First-principles data

Calculations on RbFeF$_6$ in R$\bar{3}$m with PBEsol yield a magnetization M of 0.4 μB/atom.
Calculations on Fe5Co2Ni in I4/mmm (+1% biaxial strain in the (001) plane) with r2SCAN yield a magnetization M of 2.4 μB/atom.
Calculations on RuCo$_6$Ag$_3$ in P3m1 (uniaxial strain ε = +3.6% along [1$\bar{1}$00]) with HSE06 yield a magnetization M of 1.4 μB/atom.
With WC, we obtain for Eu2H3Br in P-3m1 a magnetization M of 2.3 μB/atom.
With GAM, we obtain for Ba$_2$MnP$_2$O$_8$ in C2/m ((001) plane strained biaxially by +0.8%) a magnetization M of 0.4 μB/atom.
With HSE06, we obtain for ScMnCl$_5$ in C2/c (90-degree spiral spin configuration) a magnetization M of 0.0 μB/atom.
Calculations on Ag$_2$CrS$_2$F in P$\bar{3}$m1 (up-up-down-down antiferromagnetic order) with PBEsol yield a magnetization M of 0.0 μB/atom.
Calculations on MgFeSn in P4/nmm (up-up-down-down antiferromagnetic order) with WC yield a magnetization M of 0.0 μB/atom.
With r2SCAN, we obtain for Mn$_3$Fe$_2$Co in Pm a magnetization M of 3.0 μB/atom.
With r2SCAN, we obtain for Ni7Co in R-3m (on the lattice of Fe7Co) a magnetization M of 0.8 μB/atom.
Calculations on Fe$_4$Pd$_4$Ni in I4/mmm with r2SCAN yield a magnetization M of 1.6 μB/atom.
With PBEsol, we obtain for CoCu in P-3m1 a magnetization M of 0.8 μB/atom.
With r2SCAN, we obtain for Fe$_4$Ni$_2$CdGa in P$\bar{4}$m2 a magnetization M of 1.4 μB/atom.
With r2SCAN, we obtain for HfNbCrN$_3$ in C2/c a magnetization M of 0.5 μB/atom.
With PBEsol, we obtain for Mn$_2$Ga$_5$ in P4/mbm ((001) plane strained biaxially by -3%) a magnetization M of 0.6 μB/atom. When unstrained Mn2Ga5 (P4/mbm) is measured, the saturation moment per atom is 0.3871 μB (magnetisation measurement).
With PBEsol, we obtain for LaMn$_2$SiN in Cmcm (uniaxial strain ε = -0.75% along [100]) a magnetization M of 0.0 μB/atom.